First-principles data

Measurements on TiO2 (P42/mnm) find a smallest direct gap of 3.2 eV (rutile). When rutile titanium dioxide in #136 is calculated with r2SCAN meta-GGA, the calculated direct gap Eg,dir is 2.226 eV.
When bulk AlN (wurtzite, P63mc) is measured, the band gap is 6.28 eV (300 K). When wurtzite aluminum nitride (10-10) (thickness t = 16.2 Å) is calculated with HSE06@PBE, the calculated direct gap Eg,dir is 4.160 eV.
When an ultrathin sheet of GaTeCl in #58 (1L) is calculated with HSE06@PBE, the calculated direct gap Eg,dir is 3.377 eV.
When the (10-10) surface of sodium lithium fluoride Na₂LiF₃ in #164 (thickness t = 5.5 Å) is calculated with HSE06@PBE, the calculated direct gap Eg,dir is 7.873 eV.
When the (010) surface of ScGaN2 in Pmmn (9.0 Å film) is calculated with HSE06 hybrid DFT, the calculated direct gap Eg,dir is 3.121 eV.
When the (010) surface of orthorhombic ZnSb in Pbca (11.5 Å film) is calculated with DFT (PBE), the calculated direct gap Eg,dir is 0.731 eV.
When SiGeN₂O in #4 is calculated with HSE06@PBE, the calculated direct gap Eg,dir is 5.650 eV.
Experimentally, GaTe0.5Se0.5 (alloy, monoclinic, C2/m) has a band gap of 1.8 eV (nanostructure, photoluminescence). We ran HSE06@PBE on ordered GaTe₀.₅Se₀.₅ in #186 and found that its calculated direct gap Eg,dir is 0.996 eV.
When ordered Hf₀.₅Zr₀.₅S₂ in #11 is calculated with DFT (PBE), the calculated direct gap Eg,dir is 0.925 eV.
When the strontium cadmium zinc arsenide SrCdZnAs₂ in #156 is calculated with HSE06@PBE, the calculated direct gap Eg,dir is 0.782 eV.
When BaCaF4 in R-3m is calculated with DFT (PBEsol), the calculated direct gap Eg,dir is 6.588 eV.
When an ultrathin sheet of magnesium lead oxide MgPbO₂ in #99 (2L) is calculated with PBE0@PBE, the calculated direct gap Eg,dir is 3.289 eV.
When AlBN₂ (11-20) in #160 (thickness t = 4.3 Å) is calculated with rSCAN, the calculated direct gap Eg,dir is 1.583 eV.
Experimentally, bulk Ag2S (P21/c) has a band gap of 0.9 eV (300 K). We ran HSE06@PBE on silver sulfide (010) in #63 (thickness t = 6.9 Å) and found that its calculated direct gap Eg,dir is 2.985 eV.
We ran PBE0@PBE on Sn₂K₂AsSb in #156 and found that its calculated direct gap Eg,dir is 0.877 eV.
When ordered Sn₀.₅Ge₀.₅O₂ (010) in #14 (thickness t = 4.7 Å) is calculated with HSE06@PBE, the calculated direct gap Eg,dir is 3.511 eV.
We ran DFT (PBE) on the (11-20) surface of ScGaAlN3 in P3m1 (8.1 Å film) and found that its calculated direct gap Eg,dir is 1.847 eV.
When a sheet of Ge2Bi2Se5 in P-3m1 (2 layers) is calculated with PBE0@PBE, the calculated direct gap Eg,dir is 1.358 eV.
In experiments on bulk ZrNCl (R-3m), the smallest direct gap is 3.4 eV (at an unstated temperature, by optical absorption). When an ultrathin sheet of zirconium nitride chloride in #166 (2L) is calculated with r2SCAN meta-GGA, the calculated direct gap Eg,dir is 2.463 eV.
When M'-type lutetium tantalate (010) (thickness t = 10.8 Å) is calculated with r2SCAN meta-GGA, the calculated direct gap Eg,dir is 4.655 eV.
We ran HSE06@PBE on the (010) surface of gallium aluminum selenide GaAlSe₃ in #8 (thickness t = 7.6 Å) and found that its calculated direct gap Eg,dir is 1.835 eV.
As measured, SnO2 (Pbcn) has a band gap of 3.74 eV (film, optical transmission). We ran HSE06 hybrid DFT on alpha-PbO2-type tin dioxide in #60 and found that its calculated direct gap Eg,dir is 2.544 eV.
We ran HSE06 hybrid DFT on CaKCO₃F (11-20) in #187 (thickness t = 7.7 Å) and found that its calculated direct gap Eg,dir is 5.366 eV.
Measurements on GaAs0.6P0.4 (alloy, F-43m) find a band gap of 1.91 eV (300 K). We ran HSE06@PBE on Ga5P2As3 in Cm and found that its calculated direct gap Eg,dir is 1.809 eV.